Simulation summary

| compound | space group | system | functional | volume [Å³/atom] | experiment |
|---|---|---|---|---|---|
| C8H20Cl4Se2Sn | P21/c | external pressure of 0.5 GPa | r²SCAN+D3(BJ) | 11.2 | C8H20Cl4Se2Sn (P21/c) at ambient pressure: volume 11.92 Å³/atom (120 K, diffraction) |